Simulation summary

Q: What does HSE06@PBE give for a 2D sheet of WPCl (ε_biax = +4% in plane) (remark: doubtful)?
A: The electron affinity χ is 5.10 eV.

Task: estimate the DFT (r2SCAN) result for In4AlAs5 (indium aluminum arsenide) (R3m).
Answer: cell parameter a 4.258 Å, lattice parameter c 52.17 Å, ρ 5.235 g/cm³ and average distance from each atom to its closest neighbor 2.582 Å

Q: What does DFT (r2SCAN) give for FeReO4 (iron rhenium oxide) (C2/m)?
A: The magnetization M is 0.67 μ_B/atom.

Q: What does DFT (r2SCAN) give for HfTiVN3 (hafnium titanium vanadium nitride) (P-3m1) (P-3m1 configuration, 0% heteroatomic pairs)?
A: The ρ is 8.880 g/cm³, the average distance from each atom to its closest neighbor is 2.136 Å, the cell parameter a is 3.065 Å and the lattice parameter c is 14.68 Å.

Q: What does rigid-ion Morse (force field) give for TiGeO4 (Pmmm) (under uniaxial strain of +2% in the [100] direction)?
A: The E(ε) − E(0) is 4.849 meV/atom and the axial stress under uniaxial loading (tensile positive) is 7.705 GPa.

Task: estimate the rev-vdW-DF2 result for B2NSb (P3m1).
Answer: volume per atom 13.9 Å³/atom

Task: estimate the DFT (PBEsol) result for Ru4HfZrSi4 (P4/mmm).
Answer: volume per atom 15.2 Å³/atom

Q: What does DFT (PBE) give for SnGe2S3 (Immm)?
A: The volume per atom is 21.7 Å³/atom.

Task: estimate the HSE06@PBE result for 4H-zinc sulfide (+1.6% equibiaxial strain in (0001)).
Answer: calculated minimum direct band gap 3.020 eV
In the lab, unstrained ZnS (4H, P63mc) shows a band gap of 3.85 eV.

Task: estimate the PBE+D3(BJ) result for PbSnP2 (R3m) (+4.5% biaxial strain in the (0001) plane).
Answer: half-trace of the in-plane stress tensor (compression negative) 3.118 GPa

Task: estimate the rev-vdW-DF2 result for ReMoS3Se (Pmm2).
Answer: density of states within about 0.4 eV of the Fermi energy 0.439 states/eV per atom

Task: estimate the hybrid DFT (HSE06) result for HfSiO4 (hafnium silicate) (P2).
Answer: calculated minimum direct band gap 6.364 eV

Task: estimate the SevenNet-l3i5 (machine-learned potential) result for MgCdZn2S4 (P3m1) (+1.5% uniaxial strain along [11-20]).
Answer: E(ε) − E(0) 0.919 meV/atom and axial stress under uniaxial loading (tensile positive) 0.872 GPa

Task: estimate the PET-MAD-S 1.6 (machine-learned potential) result for intermetallic Li2CuBi (Fm-3m) (external pressure of 8 GPa).
Answer: volume per atom 14.6 Å³/atom

Q: What does rVV10 give for Ge2Au2Te5 (P-3m1)?
A: The calculated bandgap is 0.00 eV.

Q: What does DFT (PBE) give for Ba2PbSnO6 (barium lead tin oxide) (Fm-3m)?
A: The formation energy from the elements is -1.92 eV/atom.

Task: estimate the MACE-MPA-0+D3(BJ) (machine-learned potential) result for PbSiBr6 (C2).
Answer: volume per atom 34.5 Å³/atom

Task: estimate the DFT (PBE) result for EuCaMn4P4 (europium calcium manganese phosphide) (P2/m).
Answer: minimum first-shell coordination distance d_min of Ca 2.901 Å and longest Ca–neighbour distance in the first coordination sphere 2.915 Å

Q: What does MACE-MPA-0 (machine-learned potential) give for MgZnGa4O8 (magnesium zinc gallium oxide) (F-43m)?
A: The B0 is 164 GPa.

Q: What does DFT (PBE) give for GeCSi2O8 (C2)?
A: The formation energy from the elements is -1.95 eV/atom.

Q: What does AM05 give for Na3ScCl6 (sodium scandium chloride) (P21/c) (-2.4% biaxial strain in (001), no Poisson relaxation)?
A: The calculated minimum direct band gap is 4.008 eV.

Q: What does DFT (r2SCAN) give for spinel cadmium chromium sulfide (Fd-3m) (non-spin-polarized)?
A: The volume per atom is 18.1 Å³/atom.
Experimentally, CdCr2S4 (Fd-3m) has a volume of 19.05 Å³/atom (diffraction).

Q: What does DFT (PBEsol) give for intermetallic FeCo5 (Cm)?
A: The volume per atom is 10.5 Å³/atom.

Task: estimate the EAM (force field) result for intermetallic CuCo7 (Cmm2).
Answer: volume per atom 11.2 Å³/atom